Calculated properties

* rock salt Al0.67Sc0.33N with Ge on 6.25% of the cation sites and compensating vacancies on 2.08% of the cation sites, stress-free, one quasi-random Al28Sc16Ge3N48 cell: HSE06 on r2SCAN+rVV10 geometries (remark: this method missed its lab check) theoretical energy gap (counting any defect levels) 2.56 eV
* anatase TiO2 with 1 Ga for Ti and 1 P for Ti in 8 formula units, lowest arrangement found, stress-free, space group P1: HSE06 on r2SCAN+rVV10 geometries (remark: not checked against measurements) theoretical energy gap 3.61 eV
* gadolinium-doped Al₀.₆₇Sc₀.₃₃N, hexagonal BN-like polymorph with planarity enforced, 8.33% cation-site doping, fully relaxed Al₂₈Sc₁₆Gd₄N₄₈ supercell, one special quasi-random structure: HSE06 on r2SCAN+rVV10 geometries (remark: this method missed its lab check; 4f levels left out) theoretical energy gap (counting any defect levels) 2.25 eV
* magnesium- and tantalum-codoped wurtzite AlN, with 4.17% and 2.08% of cation sites occupied, respectively, no applied stress, one quasirandom Al₄₅Mg₂TaN₄₈ supercell, single-domain homogeneous reversal by way of the h-BN-type structure: HSE06 on r2SCAN+rVV10 geometries theoretical energy gap (at the transition state) 3.29 eV
* polar orthorhombic ZrO₂ (space group 29) with a cation-site Ce fraction of 6.25%, (001) thin film, in-plane biaxial strain -1%, one Zr₃₀Ce₂O₆₄ quasirandom supercell, homogeneous ferroelectric switching with the path passing through the tetragonal polymorph: HSE06 on r2SCAN+rVV10 geometries theoretical energy gap (at the transition state) 4.19 eV
* a bilayer of H-MoSTe (S-Mo-Te from the bottom) on WSe2 in AbA CaC stacking, sites lettered from the bottom, anions in capitals, strained to a common lattice: HSE06 on r2SCAN+rVV10 geometries (remark: not checked against measurements) theoretical energy gap 0.75 eV
* layered hexagonal (held flat) AlN with Li on 4.17% of the cation sites and V on 4.17% of the cation sites, stress-free, one quasi-random Al44Li2V2N48 cell: r2SCAN+rVV10 (remark: the same calculation in HSE06 missed its lab check) theoretical energy gap (counting any defect levels) 0.56 eV
* zinc- and titanium-codoped wurtzite Al₀.₆₇Sc₀.₃₃N, with 4.17% and 4.17% of cation sites occupied, respectively, fully relaxed Al₂₈Sc₁₆Ti₂Zn₂N₄₈ supercell, one special quasi-random structure: DFT-HSE06 (remark: this method missed its lab check) theoretical energy gap (counting any defect levels) 3.69 eV
* Ruddlesden-Popper phase Sr₅Ti₄O₁₃, (001) film at -3% biaxial strain, space group Ccce: HSE06 on r2SCAN+rVV10 geometries (remark: not checked against measurements) theoretical energy gap 3.72 eV
* wurtzite MgO with 6 Be for Mg in 16 formula units, relaxed to zero stress, lowest-energy configuration sampled, SG P1: HSE06 on r2SCAN+rVV10 geometries (remark: not checked against measurements; the wurtzite cell's phonons weren't tested) theoretical energy gap 5.81 eV
* magnesium- and silicon-codoped wurtzite AlN, with 8.33% and 8.33% of cation sites occupied, respectively, fully relaxed Al₄₀Mg₄Si₄N₄₈ supercell, one special quasi-random structure: r2SCAN+rVV10 (remark: the same calculation in HSE06 missed its lab check) theoretical energy gap (counting any defect levels) 4.18 eV
* polar orthorhombic (Pca21) Hf0.5Zr0.5O2 with Y on 6.25% of the cation sites and compensating vacancies on 1.56% of the O sites, (111) film at -3% biaxial strain, one quasi-random Hf15Zr15Y2O63 cell: r2SCAN+rVV10 (remark: not checked against measurements) theoretical energy gap (counting any defect levels) 3.77 eV
* anatase-phase TiO₂ in which cerium replaces 2 of the titanium atoms in 8 formula units, SQS, no configurational averaging, zero stress, space group: P-1: HSE06 on r2SCAN+rVV10 geometries (remark: not checked against measurements; the anatase cell is partly reconstructed) theoretical energy gap 3.26 eV
* wurtzite GaN with substitutional Ca on 6.25% of cations, charge-compensated by N vacancies on 2.08% of the N sublattice, fully relaxed Ga₄₅Ca₃N₄₇ supercell, one special quasi-random structure: HSE06 on r2SCAN+rVV10 geometries (remark: this method missed its lab check) theoretical energy gap (counting any defect levels) 2.01 eV
* monoclinic (P21/c) HfO2 with Y on 12.5% of the cation sites and compensating vacancies on 3.12% of the O sites, with the dopants filling adjacent cation planes in turn, normal to the polar phase's a axis, no applied stress or strain, modeled with a Hf₂₈Y₄O₆₂ cell: DFT (LDA) (remark: not checked against measurements) theoretical energy gap (counting any defect levels) 3.62 eV
* (31-40)-plane 180° domain wall of wz-BeO, kinked IDB*, kink spacing 3½ cells, migrating by kink motion, -2% biaxial strain perpendicular to the polar axis: r2SCAN+rVV10 (remark: not checked against measurements; small changes of the gap are unreliable) theoretical energy gap (of a single domain, on the supercell's k-mesh) 8.84 eV, theoretical energy gap (with the walls, on the supercell's k-mesh) 8.85 eV, valence band maximum relative to that of a single domain -0.02 eV, CBM relative to the single-domain CBM -0.01 eV
* TiO₂ (rutile), (111) film strained 50% of the way to the lattice of RhO2, space group Imma: DFT-PBEsol (remark: not checked against measurements) theoretical energy gap 1.88 eV
* Ruddlesden-Popper strontium orthotitanate in #139: DFT-PBEsol (remark: this method missed its lab check) theoretical energy gap 2.00 eV; vs measured: band gap = 3.46 eV (K2MgF4-type layered perovskite, powder, diffuse reflectance spectroscopy)
* 3-layer stack of BN in Ab Ca Ac stacking, stacking listed bottom to top, anions in uppercase: optB86b-vdW (remark: not checked against measurements) theoretical energy gap 4.35 eV
* P42/nmc tetragonal Hf₀.₅Zr₀.₅O₂, Fe on 12.5% of cation sites, compensating O vacancies on 3.12% of O sites, fully relaxed Hf₁₄Zr₁₄Fe₄O₆₂ supercell, one special quasi-random structure: HSE06 on r2SCAN+rVV10 geometries (remark: not checked against measurements; the tetragonal cell is distorted, and is tetragonal only on average) theoretical energy gap (counting any defect levels) 3.62 eV
* In-doped rutile TiO₂ with 2 In replacing Ti and 2 interstitial H per 8 formula units, lowest arrangement found, stress-free, space group Ima2: HSE06 on r2SCAN+rVV10 geometries (remark: not checked against measurements) theoretical energy gap 3.84 eV
* cobalt-doped Hf₀.₅Zr₀.₅O₂ in the polar Pca2_1 phase, Co on 3.12% of cation sites with compensating V_O on 1.56% of O sites, zero stress, one Zr₁₆Hf₁₅CoO₆₃ SQS supercell, coherent switching path through the t-phase: HSE06 on r2SCAN+rVV10 geometries theoretical energy gap (at the transition state) 4.59 eV
* P21/c HfO₂ with 6.25% of the cations replaced by Al and 6.25% by Nb, fully relaxed Hf₂₈Al₂Nb₂O₆₄ supercell, one special quasi-random structure: DFT-r2SCAN (remark: not checked against measurements) theoretical energy gap (counting any defect levels) 3.46 eV
* monolayer WS₂ sandwiched between two MoS₂ monolayers with the bottom-to-top stacking sequence AbA CaC AcA, site order bottom to top, uppercase = anion, coherently strained layers: optB86b-vdW (remark: not checked against measurements) theoretical energy gap 1.11 eV